Computed values

Calculations on NaAs₃O₄I₂ in Amm2, no. 38 (under an applied pressure of 8 GPa) with PBEsol+D3(BJ) yield a harmonic average of the effective mass of holes over crystal directions of 0.517 m0.
With OFR2, we obtain for D022 Pt₃V in I4/mmm, no. 139 a volume per atom of 15 A^3/atom. In experiments on it, the volume is 14.58 Å³/atom (diffraction).
Calculations on Mo₃W₂Nb₃ in Immm, no. 71 (biaxially strained by -2% in the (001) plane) with r²SCAN yield a maximum first-shell Nb–neighbour separation r_max of 3.204 angstrom and an out-of-plane strain normal to (001) of 1.839 %.
Calculations on FeMoTi₆ in I4/mmm, no. 139 (ε_[001] = +1.5%, uniaxial) with r²SCAN yield a volume per atom of 16 A^3/atom.
With SCAN, we obtain for CoFeZr₂ in P4/mmm, no. 123 a density of states within about 0.2 eV of the Fermi energy of 0.482 states/eV per atom, a mean Fermi velocity ⟨vF⟩ of 5.341 10⁵ m/s, an electron spin polarization in an energy window around EF of 40.61 % and a maximum site-projected spin moment of 1.312 Bohr magnetons.
Calculations on Y2AuPd3 in P4mm (+0.5% uniaxial strain along [100]) with PET-OMat-S (machine-learned potential) yield an energy relative to the unstrained structure of 0.058 meV atom⁻¹ and a uniaxial stress (tension positive) of 0.187 GPa.
With LDA, we obtain for SnPd₆Hf in P4/mmm, no. 123 a calculated band gap of 0.0 eV.
With mBEEF, we obtain for TlNa₂Br₃ in Immm, no. 71 a volume per atom of 31 A^3/atom.
Calculations on CaGeCl4 in C2/m (on the lattice of CaSnCl4) with rev-vdW-DF2 (remark: doubtful) yield an electron effective mass m* of 0.85 m0.
With rSCAN, we obtain for Pd₄Co₅ in I4/mmm, no. 139 a density of states within about 0.2 eV of the Fermi energy of 0.785 states/eV per atom, an electron spin polarization in an energy window around EF of -68.62 % and a maximum site-projected spin moment of 2.081 Bohr magnetons.
With LDA, we obtain for ZnMg₂BN₃ in P6₃/mmc, no. 194 (biaxially strained by -2.25% in the (0001) plane) a harmonic average of the effective mass of holes over crystal directions of 0.473 m0.
Calculations on MgCdZn2O4 in R3m (-1% uniaxial strain along [0001]) with r²SCAN yield a mean ε_trans of 0.322 %.
Calculations on Ni₃Pd₂PtMn₄ in P4mm, no. 99 with HSE06 (remark: doubtful: it relaxed to a cell whose proportions differ from the given one's by over 8%) yield a formation enthalpy of -0.4 eV per atom.
Calculations on Pd₂Ge in P4/nmm, no. 129 (biaxially strained by +1.2% in the (001) plane) with PBEsol yield a density of states within about 0.2 eV of the Fermi energy of 0.193 states/eV per atom, an energy relative to the unstrained structure of 3.222 meV atom⁻¹ and an avg. in-plane stress (+ = tension) of 2.835 GPa.
With revTPSS, we obtain for BiLuSr₂O₆ in C2/m, no. 12 (remark: doubtful: it includes the strain energy of another functional's geometry) a formation enthalpy of -2.5 eV per atom.
Calculations on HgZnSSe in P3m1, no. 156 (biaxially strained by -4.5% in the (10-10) plane) with r²SCAN (remark: without LO-TO splitting) yield a highest Γ-point phonon frequency of 321 cm⁻¹.